formula	symmetry	system	theory	remark	result	measured
monoclinic AgCu18Sr17P18	C2	-	HSE06	-	magnetization M 0.0 μ_B/atom	-
tetragonal Ni12SiAs3	P4/mmm	-	r2SCAN	-	volume per atom 11 Å3/atom	-
NdGa6	P4/nbm	-	r²SCAN+rVV10	4f moments left out	magnetization M 0.0 μ_B/atom	-
triclinic Nb8Ti7ScC16	P-1	-	r2SCAN	-	volume per atom 11 Å3/atom	-
KLaTe2	R-3m	-	HSE06	-	calculated energy gap 2.2 eV	-
orthorhombic strontium indium oxide	Pnma	-	G0W0 from r²SCAN, before the exciton	-	calculated G0W0 band gap without excitonic effects 3.92 eV	-
orthorhombic Al4Ag4Sc3	Immm	(101) facet	r2SCAN	-	WF 3.2 eV	-
Cu2ZnSiS4	Pc	-	r2SCAN	-	volume per atom 18 Å3/atom	Cu2ZnSiS4 (Pmn21): volume = 18.26 Å³/atom (296 K, diffraction)